Computed values

When Cs₂HfCl₄Br₂ in C2/m is calculated with PBEsol, the formation energy from the elements is -2.0 eV atom⁻¹.
We ran GW (G0W0 from r2SCAN) on HfZr₂TiO₈ in I-42m (+1% (001) biaxial strain) and found that its calculated lowest direct band-gap energy E_dir is 5.532 eV.
When BaAlGaSe₄ in Ama2 ([001] axis strained uniaxially by -1.5%) is calculated with r2SCAN, the cell parameter a is 11.53 Å, the unit-cell parameter b is 11.48 Å, the unit-cell parameter c is 6.158 Å, the ρ is 4.482 g/cc, the mean NN distance is 2.535 Å and the shortest Ga–X distance (X in the first shell) is 2.396 Å.
We ran BLYP on Sr2Sc2O5 in P4/mmm and found that its formation energy from the elements is -3.3 eV atom⁻¹.
We ran r2SCAN on Ga₂NSb in Pmc2₁ ([100] axis strained uniaxially by +2.4%) and found that its density of states within about 0.2 eV of the Fermi energy is 0.147 states/eV per atom, its total energy per atom referenced to zero strain is 3.203 meV/atom and its uniaxial normal stress (compression negative) is 2.337 GPa.
When Ni₄CuAgAl₆ in C2/m is calculated with HSE06, the density of states within about 0.4 eV of the Fermi energy is 0.234 states/eV per atom and the mixing enthalpy with respect to Cmmm Ni₂CuAl₃ and Cmmm Ni₂AgAl₃ is 7.480 meV/atom.
When RbPtF₆ in R-3m is calculated with PBEsol, the compression modulus is 16 GPa.
We ran optPBE-vdW on BaCuSn3 in I4mm and found that its density of states within about 0.2 eV of the Fermi energy is 0.304 states/eV per atom.
We ran r2SCAN on chalcopyrite copper thiogallate in I-42d and found that its elastic stiffness c44 is 54.06 GPa, its Γ-point frequency of the computational cell's topmost phonon branch is 360.3 1/cm, its ν (Hill average) is 0.304, its polycrystalline longitudinal sound velocity is 5.571 km s⁻¹, its transverse elastic wave velocity in the polycrystal is 2.958 km s⁻¹ and its elastic Debye temperature θ_D is 371.4 K. When it is measured, the Debye temperature is 356 K (single crystal).
When ordered Al₀.₇₅Ga₀.₂₅Sb in P-43m is calculated with PBEsol, the Γ-point frequency of the computational cell's topmost phonon branch is 327.4 1/cm and the mixing enthalpy with respect to F-43m GaSb and F-43m AlSb is 2.975 meV/atom.
We ran HSE06 on monoclinic yttrium sesquioxide in C2/m (uniaxial strain ∥ [100]: +2.25%, transverse dimensions constant) (remark: without LO-TO splitting) and found that its highest phonon wavenumber at q = 0 (without LO–TO splitting) is 603 1/cm. In the lab, unstrained Y2O3 (Ia-3) shows a highest zone-centre phonon of 592 cm⁻¹ (powder, Raman).
We ran r2SCAN on Al2STe2 in I41md (remark: doubtful) and found that its m_h* (harmonic average over directions) is 0.376 m0.
When Bi₄P₂Se₃ in P-3m1 is calculated with r2SCAN+D4, the V/N is 27 Å^3/atom.
When In3Al3Sb2As4 in P3m1 (-3% biaxial strain in the (11-20) plane) is calculated with MACE-MPA-0 (machine-learned potential), the total energy per atom referenced to zero strain is 16.50 meV/atom and the average in-plane normal stress (+ tensile, − compressive) is -3.147 GPa.
We ran PET-OMAD-S (machine-learned potential) on GaAlPAs in R3m and found that its formation energy from the elements is -0.4 eV atom⁻¹.
When MgCu₂In in P4/mmm is calculated with HSE06, the frequency of the lowest Γ-point optical mode (negative values denote imaginary frequencies) is 37.48 1/cm.
When ZnZr₃O in Pm-3m is calculated with r2SCAN+rVV10, the density of states within about 0.4 eV of the Fermi energy is 0.890 states/eV per atom.
When NaAlTe₂ in P-3m1 is calculated with BEEF-vdW, the elastic stiffness c13 is 16.69 GPa, the elastic stiffness c33 is 59.12 GPa, the elastic stiffness c44 is 16.69 GPa, the ν (Hill average) is 0.266, the polycrystalline longitudinal sound velocity is 3.707 km s⁻¹ and the transverse elastic wave velocity in the polycrystal is 2.094 km s⁻¹.
When Ra₃SrSe₄ in Cmmm is calculated with r2SCAN, the V/N is 38 Å^3/atom.
We ran r2SCAN+rVV10 on ZrWIr₆ in P4/mmm and found that its density of states within about 0.2 eV of the Fermi energy is 0.344 states/eV per atom.
We ran HISS on HfV₂O₄ in I4₁/amd and found that its calculated lowest direct band-gap energy E_dir is 4.652 eV and its largest atomic spin magnetic moment is 2.331 μB.
We ran PET-OMat-S (machine-learned potential) on TaRh in Pnma and found that its formation energy from the elements is -0.5 eV atom⁻¹.
When Sn₇S₂Se₂Te₃ in R-3m is calculated with PBEsol, the V/N is 27 Å^3/atom.
When BaHfSb₂O₈ in C2/m is calculated with PBEsol, the compression modulus is 38 GPa.
We ran r2SCAN on LuSeO₃F in P2₁/m and found that its formation energy from the elements is -2.5 eV atom⁻¹.
We ran PET-OMat-S (machine-learned potential) on Pb3Sn2SeTe4 in I4mm (remark: without LO-TO splitting) and found that its highest phonon wavenumber at q = 0 (without LO–TO splitting) is 129 1/cm.
We ran HSE06 on PbZnSe2 in P63mc (remark: doubtful: it includes the strain energy of another functional's geometry) and found that its formation energy from the elements is -0.6 eV atom⁻¹.
When CdZn3Hg2S5Se in Cm (+3.6% biaxial strain in the (001) plane) is calculated with PBEsol, the V/N is 23 Å^3/atom.
We ran PBEsol on Sc₂HfGa in P4/mmm (remark: without LO-TO splitting) and found that its highest phonon wavenumber at q = 0 (without LO–TO splitting) is 209 1/cm.
When LaRu in Pm-3m is calculated with r2SCAN+SOC, the density of states within about 0.2 eV of the Fermi energy is 0.681 states/eV per atom, the Drude plasma energy ħω_p averaged over directions is 6.241 eV and the directionally averaged resistivity–mean free path product is 9.015 10⁻¹⁶ Ω m².
When Zr2MoPd in P4/mmm (on the lattice of Ta2MoPd) is calculated with MS2, the density of states within about 0.2 eV of the Fermi energy is 0.574 states/eV per atom and the Fermi-surface average of v_F is 3.648 10⁵ m/s.
When Ti₃SnC in Pm-3m is calculated with LDA, the calculated E_gap is 0.0 eV.